Simulation summary

Calculations on Na substituting for Ca in a sheet of CaTlBr3 (1 in 6) with PBEsol yield a theoretical widest gap near the Fermi level of 3.144 eV and a theoretical gap between filled and empty levels of 0.205 eV.

With HSE06, we obtain for Cd3ZnSe2Te2 [Pm, monoclinic] a theoretical widest gap near the Fermi level of 1.358 eV and a theoretical gap between filled and empty levels of 1.358 eV.

Calculations on Sr2ZnAsBi [P-1] with N12-SX yield a theoretical widest gap near the Fermi level of 0.539 eV and a theoretical gap between filled and empty levels of 0.539 eV.

As measured, undoped Ga2Se3 (β, Cc) has a band gap of 1.98 eV (300 K, electrical). With HSE12s, we obtain for substitutional aluminum on the gallium site in orthorhombic Ga2Se3 [Imm2, orthorhombic] (1 out of 18) a theoretical widest gap near the Fermi level of 1.703 eV and a theoretical gap between filled and empty levels of 1.703 eV.

Calculations on substitutional antimony on the magnesium site in Mg2Cd3STe4 [Cm, monoclinic] (1 out of 6) with HSE06 yield a theoretical widest gap near the Fermi level of 1.056 eV, a theoretical gap between filled and empty levels of 1.056 eV, a net spin moment of the cell of 1 μB and a largest spin moment on one atom of 0.475 μB.

As measured, undoped SiO2 (quartz, P3121) has a band gap of 9.0 eV (approximate). Calculations on substitutional iridium on the silicon site (site 1 of 2) in SiO2 [Ibam, orthorhombic] (8.33% Ir doping) with LDA (remark: doubtful) yield a theoretical widest gap near the Fermi level of 1.468 eV.

Calculations on substitutional lithium on the germanium site in spinel Ni2GeO4 (1 out of 4) with HSE06 yield a theoretical widest gap near the Fermi level of 1.735 eV, a theoretical gap between filled and empty levels of 0.000 eV, a net spin moment of the cell of 13 μB and a largest spin moment on one atom of 1.697 μB.

With HSE06, we obtain for In2Ga4P5Sb [Cm] a theoretical widest gap near the Fermi level of 1.257 eV and a theoretical gap between filled and empty levels of 1.257 eV.

In experiments on undoped Zn2SiO4 (willemite, R-3), the band gap is 5.4 eV. With DD-RSH-CAM, we obtain for substitutional arsenic on the silicon site in Zn2SiO4-V (1 out of 4) (remark: doubtful) a theoretical widest gap near the Fermi level of 2.350 eV.

With DD-RSH-CAM, we obtain for Ga2Al5N7 [Imm2] a theoretical widest gap near the Fermi level of 5.251 eV and a theoretical gap between filled and empty levels of 5.251 eV.

Calculations on the neutral oxygen interstitial in BaYSe2F [P4/mmm, tetragonal] (30-atom host supercell) with HISS+SOC yield a theoretical widest gap near the Fermi level of 2.977 eV and a theoretical gap between filled and empty levels of 2.977 eV.

Calculations on MgAg2SiSe4 [I-42m, tetragonal] with HSE06 yield a theoretical widest gap near the Fermi level of 1.834 eV and a theoretical gap between filled and empty levels of 1.834 eV.

With HSE06, we obtain for S substituting for O (site 1 of 7) in α-Na2Cr2O7 [P-1] (1 in 28) a theoretical widest gap near the Fermi level of 3.091 eV and a theoretical gap between filled and empty levels of 3.091 eV.

In the lab, GaSb (F-43m) shows a band gap of 0.81 eV (zincblende, 4 K). With PBE0, we obtain for GaSb-I (remark: doubtful: differences from other cells or methods may come from unequal k-meshes, smearings or other settings) a theoretical widest gap near the Fermi level of 1.597 eV and a theoretical gap between filled and empty levels of 1.597 eV.

Experiment gives Mo2S3Se (alloy, P63/mmc) an optical gap of 1.79 eV (1 layer, photoluminescence). Calculations on substitutional tellurium on the sulfur site (site 3 of 3) in Mo2S3Se [P-6m2, hexagonal] (1 out of 18) with rVV10 yield a theoretical widest gap near the Fermi level of 0.528 eV and a theoretical gap between filled and empty levels of 0.528 eV.

Calculations on a 2D sheet of Hf4TiSSe9 with HLE17 yield a theoretical widest gap near the Fermi level of 0.669 eV and a theoretical gap between filled and empty levels of 0.669 eV.